Calculations on BaNaAs in No. 129 with r2SCAN+rVV10 yield an average volume per atom of 29.8 Å³/atom.
Calculations on GdLi₃Sb₂ in No. 164 with PBE yield an average volume per atom of 21.7 Å³/atom.
Calculations on SrAgF₄ in No. 140 with r²SCAN yield an average volume per atom of 15.4 Å³/atom.
Calculations on BiNi₃NaS₂ in No. 166 with r2SCAN+rVV10 yield an average volume per atom of 17.5 Å³/atom.
With r2SCAN+rVV10, we obtain for ThC₂O₆ in No. 137 an average volume per atom of 14.0 Å³/atom.
With r2SCAN+rVV10, we obtain for NaOH·2H₂O in No. 8 an average volume per atom of 9.2 Å³/atom.
Calculations on ordered Ba₀.₅Sr₀.₅I₂ in No. 123 with r2SCAN+rVV10 yield an average volume per atom of 44.5 Å³/atom.
With r2SCANh, we obtain for BeO in F-43m an average volume per atom of 6.8 Å³/atom. When BeO (P63mc) is measured, the volume is 6.90 Å³/atom (diffraction).
With r²SCAN, we obtain for rock-salt gadolinium(III) nitride an average volume per atom of 15.4 Å³/atom. As measured, it has a volume of 15.62 Å³/atom (diffraction).
Calculations on radium difluoride in No. 129 with r²SCAN yield an average volume per atom of 19.8 Å³/atom. Experiment gives RaF2 (Fm-3m) a volume of 21.52 Å³/atom (diffraction).
Calculations on Fe₂CoSe₄ in No. 82 with r²SCAN yield an average volume per atom of 23.3 Å³/atom.
Calculations on GaPd₄ in No. 87 with PBE yield an average volume per atom of 15.1 Å³/atom.